Computed values

## fluorite-type strontium dichloride [Fm-3m, No. 225]
r2SCAN meta-GGA results
volume per atom: 28.5 A^3/atom
experimental value: volume = 28.23 Å³/atom (diffraction)

## alpha-trimagnesium diantimonide, +2% uniaxial strain along [11-20]
rSCAN results
strain energy: 1.565 meV per atom
uniaxial tensile stress (negative in compression): 0.946 GPa